Calculated properties

tetragonal yttrium nickel borocarbide (I4/mmm) | DFT-r2SCAN | average volume per atom: 10.7 Å³ per atom
InAsTe3 (C2/m) | DFT-HSE06 | average volume per atom: 35.5 Å³ per atom
orthorhombic Na2Sn3 intermetallic (Fdd2) | DFT-r2SCAN | average volume per atom: 29.1 Å³ per atom
Sb2TeSe2 (C2/m) | r²SCAN+rVV10 | average volume per atom: 29.9 Å³ per atom; vs measured: Sb2TeSe2 (R3m): volume 28.79 Å³/atom (diffraction)
trigonal LiGeSbTe3 (P3m1) | r²SCAN+rVV10 | average volume per atom: 27.6 Å³ per atom
trigonal La4Rh2Br3 (lanthanum rhodium bromide) (P-3m1) | r²SCAN+D4 | average volume per atom: 30.4 Å³ per atom
tetragonal UCo2Ge2 (uranium cobalt germanide) (I4/mmm) | DFT-r2SCAN | average volume per atom: 16.0 Å³ per atom; vs measured: volume 15.81 Å³/atom (diffraction)
PbCu2CdTe3S (Cm) | r²SCAN+rVV10 | average volume per atom: 28.1 Å³ per atom
triclinic Zr3V4Fe2 intermetallic (P-1) | DFT-r2SCAN | average volume per atom: 16.0 Å³ per atom
trigonal ordered Zr0.5Ti0.5As (P-3m1) | DFT-r2SCAN | average volume per atom: 19.3 Å³ per atom
AuTaO4 (P-1) | r²SCAN+U | average volume per atom: 13.1 Å³ per atom
triclinic Ba2Ru7O18 (barium ruthenium oxide) (P-1) | DFT-r2SCAN | average volume per atom: 12.1 Å³ per atom